First-principles data

Compound	Symmetry	Theory	V/N [Å^3/atom]	measured
AuTi<sub>3</sub>Sb<sub>5</sub>	#59	r2SCAN+rVV10	21.1	-
Al<sub>3</sub>HfSi	#51	DFT-r2SCAN	16.2	-
MoNbBaKO<sub>6</sub>	#98	DFT-r2SCAN	13.1	-
MoY<sub>2</sub>N<sub>3</sub>	#12	DFT-r2SCAN	13.5	-
ZnPt<sub>2</sub>Co	#123	DFT-r2SCAN	13.8	-
Mn4IrGa	Amm2	DFT-r2SCAN	14.0	-
Pt<sub>3</sub>MoP<sub>5</sub>	#156	r2SCAN+rVV10	16.7	-
SnZnV<sub>6</sub>	#200	DFT-r2SCAN	14.9	-
WMn<sub>2</sub>O<sub>5</sub>	#2	r2SCAN+U	13.1	-
Ru<sub>2</sub>O<sub>6</sub>S	#62	r2SCAN+rVV10	11.2	-
Fe5Ni2Be6	R-3m	DFT-PBEsol	9.1	-
Cu2P2O7	P-1	r2SCAN+rVV10	10.8	Cu2P2O7 (C2/m): volume = 10.91 Å³/atom (diffraction)
WZrTe<sub>4</sub>	#12	r2SCAN+rVV10	28.7	-
LaCu<sub>3</sub>O<sub>5</sub>C	#2	r2SCAN+rVV10	12.8	-
Mo<sub>6</sub>V<sub>3</sub>LiN<sub>12</sub>	#14	DFT-PBEsol	9.7	-
Bi<sub>2</sub>SbTe<sub>5</sub>	#12	r2SCAN+rVV10	34.5	-
Cu<sub>2</sub>CeO<sub>4</sub>	#88	r2SCAN+U	11.4	-
AcMnN2	P1	DFT-r2SCAN	16.0	-
MnAuF3	P1	r2SCAN+U	14.0	-
K2NaCr3H12	C2/c	r2SCANh	11.3	-
YZrAsS5	P63mc	r2SCAN+rVV10	22.9	-
WFrCl<sub>7</sub>	#2	DFT-r2SCAN	30.1	-
ScAsO4	P2/c	DFT-r2SCAN	10.3	-
RuLu<sub>2</sub>O<sub>5</sub>	#194	DFT-r2SCAN	12.8	-
Ti2S	Pnnm	DFT-r2SCAN	14.6	volume = 14.72 Å³/atom (diffraction)
Y2RuO7	P-1	r2SCAN+rVV10	14.2	-
Ni<sub>3</sub>FeMo<sub>2</sub>Si<sub>3</sub>	#62	DFT-r2SCAN	12.3	-
SnMnO<sub>4</sub>	#13	r2SCAN+U+rVV10	10.4	-
CrNbN	P4/nmm	DFT-PBEsol	10.9	volume = 11.36 Å³/atom (diffraction)
AgSr<sub>2</sub>Ge	#38	r2SCAN+rVV10	30.2	-
TiMg<sub>2</sub>O<sub>4</sub>	#1	DFT-r2SCAN	10.7	-
InCu<sub>5</sub>O<sub>4</sub>	#14	DFT-r2SCAN	12.6	-